Computed values

| compound | space group | case | experiment | functional | remark | result |
|---|---|---|---|---|---|---|
| MoWS₄ | P-6m2 | +2.25% biaxial strain in the (0001) plane, other dimensions held | - | PET-OMat-S+D3(BJ) (machine-learned potential) | - | energy relative to the unstrained cell 14.72 meV/atom; mean in-plane stress, positive in tension 5.760 GPa |
| PbI₂ | - | sheet | - | PBE+D3 | - | ionization energy 6.37 eV |
| Sn3Si3N8 | R3 | - | - | LDA | doubtful: it includes the strain energy of another functional's geometry | formation energy -0.54 eV/atom |
| InGa₃N₄ | Cmmm | - | - | LDA | - | formation energy -0.24 eV/atom |
| CdAl2Se2Te2 | C2 | +1.5% biaxial strain in the (001) plane | - | PBEsol | - | hole mass (harmonic mean over directions) 0.325 m_e; energy relative to the unstrained cell 2.611 meV/atom; mean in-plane stress, positive in tension 1.016 GPa |
| hcp Ta | - | - | Ta (P-421m): volume 18.41 Å³/atom (diffraction) | AM05 | - | volume 18.0 Å³/atom |
| VNb₂HfO₈ | Cmmm | - | - | PBEsol | - | longest distance from O to its first shell of neighbours 2.069 Å |
| GaReMg₄ | F-43m | - | - | AM05 | - | formation energy 0.68 eV/atom |
| Cu₂NI | C2 | - | - | PET-OMAD-S (machine-learned potential) | - | shear modulus (Hill average) 12.19 GPa; Young's modulus (Hill average) 34.74 GPa; Poisson's ratio (Hill average) 0.424; longitudinal speed of sound in a polycrystal 4.011 km/s; transverse speed of sound in a polycrystal 1.454 km/s; elastic Debye temperature 183.3 K |
| ZrHf₃O₈ | P-42m | - | - | HSE06@PBE | - | computed band gap 6.39 eV |
| K₁₀N₃I | P-6m2 | +3.6% uniaxial strain along [0001] | - | PBEsol | - | energy relative to the unstrained cell 3.552 meV/atom; uniaxial stress, positive in tension 0.780 GPa |
| WPb2 | P6222 | - | - | PBE | without LO-TO splitting | highest zone-center phonon frequency 148 cm-1 |
| Al₃In | P6₃/mmc | - | - | PBE | - | formation energy 0.16 eV/atom |
| ZnSiN₂ | P3m1 | +1.5% biaxial strain in the (0001) plane | - | GW (G₀W₀@PBE) | - | computed smallest direct gap 1.793 eV |
| GeBiSbTe₄ | R-3m | +2% uniaxial strain along [1-100] | unstrained GeBiSbTe4 (trigonal, R-3m): band gap 0.2 eV | r²SCAN+rVV10 | - | computed smallest direct gap 0.410 eV |
| SnGeO4 | P21/c | -1% biaxial strain in the (001) plane | - | PBEsol | - | lattice constant a 5.419 Å; lattice constant b 4.590 Å; lattice constant c 5.512 Å; density 6.654 g/cm³; mean distance to the nearest neighbour 1.913 Å; shortest distance from Ge to its first shell of neighbours 1.861 Å |
| AlBP2 | R3m | - | - | PBE+D3(BJ) | doubtful: it includes the strain energy of another functional's geometry | formation energy -0.22 eV/atom |
| SbB7P8 | Imm2 | - | - | LDA | - | density of states within about 0.4 eV of the Fermi level 0.218 states/eV per atom |
| ZrHfO₄ | Pc | at 2.5 GPa | - | PBEsol | - | computed band gap 3.80 eV |
| trigonal Te | P3₁21 | - | band gap 0.33 eV | r²SCAN+D4 | - | computed smallest direct gap 0.432 eV |
| GaAs | P6₃mc | on the lattice of InAs | unstrained GaAs (phase not stated): shear modulus 46.6 GPa (isotropic average); unstrained GaAs (zincblende, F-43m): Young's modulus 120 GPa | SevenNet-l3i5+D3(BJ) (machine-learned potential) | - | shear modulus (Hill average) 25.22 GPa; Young's modulus (Hill average) 52.64 GPa; elastic constant C11 53.28 GPa; elastic constant C12 2.05 GPa; elastic constant C13 1.81 GPa; elastic constant C33 55.20 GPa |
| SnS | P63mc | - | SnS (Pnma): volume 24.31 Å³/atom (diffraction) | LDA | - | volume 24.5 Å³/atom |
| Ti | Fm-3m | - | - | WC | - | density of states within about 0.4 eV of the Fermi level 1.625 states/eV per atom |
| WTiSeTe3 | P3m1 | - | - | rev-vdW-DF2 | - | lattice constant a 3.569 Å; lattice constant c 13.67 Å; density 7.640 g/cm³; mean distance to the nearest neighbour 2.687 Å; shortest distance from Te to its first shell of neighbours 2.741 Å; longest distance from Te to its first shell of neighbours 2.806 Å |
| AlNi₂W | Fm-3m | - | - | PBEsol | - | density of states within about 0.2 eV of the Fermi level 0.649 states/eV per atom |
| Si₂CO₆ | C222 | - | - | PBEsol+D3 | doubtful | hole mass (harmonic mean over directions) 2.250 m_e |
| ZrWSiN | R3m | - | - | LDA | without LO-TO splitting | highest zone-center phonon frequency 583 cm-1 |
| Ge₃Si₃N₈ | C2 | +1.6% uniaxial strain along [001] | - | HSE03 | - | computed smallest direct gap 4.356 eV |
| WTaS₄ | P-6m2 | - | - | rev-vdW-DF2 | - | density 7.289 g/cm³; mean distance to the nearest neighbour 2.446 Å; lattice constant a 3.247 Å; lattice constant c 12.30 Å; mean distance from the S site to its 3 nearest neighbours 2.446 Å |
| Sn2CSi5 | Cmm2 | -2% uniaxial strain along [100] | - | PET-OMAD-S (machine-learned potential) | - | volume 20.0 Å³/atom |
| MgSn | Fm-3m | - | - | PBEsol | doubtful: the cell is unstable against strain in DFT | elastic constant C11 100.7 GPa; elastic constant C12 14.06 GPa; elastic constant C44 -16.11 GPa |
| Ir₃LaGeSi | P6/mmm | - | - | PBE | - | volume 17.6 Å³/atom |